V2Zr2C3N (R-3m) / GGA-PBEsol / cell volume per atom 10.6 Å3/atom
AuScSe2 (P3m1) / PBE+D3(BJ) / cell volume per atom 24.4 Å3/atom
Hf2Ta3Nb2C7 (I4mm), (001) in-plane biaxial strain of +2% / GGA-PBEsol / cell volume per atom 11.7 Å3/atom
Si4Ge3C (Pm) / GGA-PBE / cell volume per atom 18.9 Å3/atom
HfTi3AlN3 (P-3m1) / PET-OMat-S (machine-learned potential) / cell volume per atom 12.0 Å3/atom
ordered Hf1.5Zr1.5N2 (Cm), uniaxial [001] strain of +1% / GGA-PBEsol / cell volume per atom 13.9 Å3/atom
SnMoS2Se2 (P3m1) / rVV10 / cell volume per atom 22.3 Å3/atom
rock salt zinc monoxide, uniaxial [110] strain of +2% / PBEsol+D3 / cell volume per atom 9.5 Å3/atom [experimental value: unstrained ZnO (P63mc): volume 11.80 Å³/atom (diffraction)]
Au3Sn (P-6m2), pressurized to 10 GPa / PET-MAD-S 1.6 (machine-learned potential) / cell volume per atom 18.1 Å3/atom
InGaPAs (Pmm2), (100) in-plane biaxial strain of -1% / PBE+D3(BJ) / cell volume per atom 24.2 Å3/atom
ordered W0.625Mo0.375 (P2), pressurized to 12 GPa / PET-MAD-S 1.6 (machine-learned potential) / cell volume per atom 15.1 Å3/atom
K3Li3Bi2 (P-6m2) / r²SCAN+D3(BJ) / cell volume per atom 33.3 Å3/atom